Simulation summary

eta-TiNi3 (space group P63/mmc) / PET-OMat-S (machine-learned potential) / average volume per atom 12 Å3/atom [measured: volume = 11.67 Å³/atom (diffraction)]
hexagonal TaSnS2 (space group P63/mmc), neutral V_S defect, periodic cell with 32 atoms / PBE (remark: doubtful) / near-Fermi-level density of states (DOS, window half-width ≈ 0.4 eV) 0.351 states/eV per atom
MnBi2Te4, sheet / PBE / theoretical width of the largest electronic gap close to E_F 0.721 eV / theoretical energy gap between occupied and unoccupied states 0.721 eV
trigonal ZrSn3Se8 (space group P-3m1), 2D form, N = 2 layers / PBE+D3(BJ) / average distance from each atom to its closest neighbor 2.696 angstrom / vertical height h between the lowest and highest atoms 9.262 angstrom / average spacing between neighboring layers 6.048 angstrom
HfSSe, neutral S_Se defect in a sheet, supercell of 36 atoms at an in-plane biaxial strain of +2.4% / PBEsol / vertical height h between the lowest and highest atoms 2.934 angstrom / mean outward relaxation of the nearest neighbours around the defect -0.018 angstrom / maximum host-atom displacement Δr_max 0.024 angstrom
(001)-oriented c-silicon surface, H-terminated 6.8 Å slab / PBEsol / nucleus-to-nucleus film thickness excluding hydrogen atoms 5.377 angstrom / minimum pair distance r_min (H atoms omitted) 2.339 angstrom
trigonal AlBPN (space group P3m1) / PET-OMat-S (machine-learned potential) / average volume per atom 12 Å3/atom
hexagonal BaSr2Cl6 (space group P-6) / HSE06@PBE / theoretical bandgap 5.9 eV
In2SiS (space group R3m), neutral In-on-Si antisite, 28-atom cell, from the pure elements / LDA / formation enthalpy 0.5 eV
hexagonal LuThAl6 (space group P-6m2), neutral C_i defect, 24-atom cell, μ_i = μ_i(pure element) / PET-MAD-S 1.6 (machine-learned potential) / formation enthalpy 0.4 eV
cubic Al3Ag (space group Pm-3m) / PET-MAD-S 1.6 (machine-learned potential) / ΔE_f 0.0 eV per atom
rhombohedral TaSiC2 (space group R3m), neutral H_i defect, 28-atom cell, μ_i = μ_i(pure element) / r²SCAN / formation enthalpy 0.3 eV
cubic niobium (Nb) (space group Im-3m), neutral V_Nb defect, periodic cell with 32 atoms / PBE / mean outward relaxation of the nearest neighbours around the defect -0.144 angstrom / maximum host-atom displacement Δr_max 0.144 angstrom
In2O3 (space group C2/m), (001) surface, 19.8 Å film / vdW-DF2 (remark: doubtful: it includes the strain energy of another functional's geometry) / surface energy 0.8 J m⁻²
orthorhombic dicobalt silicide (Co2Si) (space group Pnma), (100)-oriented surface, 7.3 Å thick layer / PBE / work function Φ 4.5 eV
(11-20)-oriented rhombohedral MgPb surface (space group R-3m), 5.3 Å thick layer / PBE / work function Φ 3.7 eV